{"compound": "NiGa4N5", "space_group": "P-4m2", "method": "r2SCAN", "volume per atom [Å^3/atom]": 11}
{"compound": "Ir15O2", "space_group": "P-3", "method": "r2SCAN", "volume per atom [Å^3/atom]": 15}
{"compound": "wulfenite (lead(II) molybdate)", "method": "HSE06", "volume per atom [Å^3/atom]": 15, "experimental value": "volume 14.88 Å³/atom (diffraction)"}
{"compound": "ZnAlBO4", "space_group": "Pnma", "method": "r2SCAN", "volume per atom [Å^3/atom]": 9}
{"compound": "In4Sn3Ta3S20", "space_group": "P1", "method": "r2SCAN", "volume per atom [Å^3/atom]": 24}
{"compound": "Sr6Bi2Mg2Te5", "space_group": "R-3m", "method": "r2SCAN+rVV10", "volume per atom [Å^3/atom]": 35}
{"compound": "SrCa2Al2N4", "space_group": "Pnna", "method": "r2SCAN", "volume per atom [Å^3/atom]": 14}
{"compound": "IrSbPS4Br3", "space_group": "P-1", "method": "r2SCAN+rVV10", "volume per atom [Å^3/atom]": 28}
{"compound": "nickel diarsenate (Ni2As2O7)", "space_group": "P-3", "method": "r2SCAN+rVV10", "volume per atom [Å^3/atom]": 10, "experimental value": "Ni2As2O7 (P1): volume 11.44 Å³/atom (295 K, diffraction)"}
{"compound": "ZrSb3", "space_group": "P21/m", "method": "r2SCAN+D4", "volume per atom [Å^3/atom]": 26}
{"compound": "Cu2BeGeSe4", "space_group": "I-42m", "method": "r2SCAN", "volume per atom [Å^3/atom]": 20}
{"compound": "YMgAgAs2", "space_group": "P3m1", "method": "r2SCAN+rVV10", "volume per atom [Å^3/atom]": 22}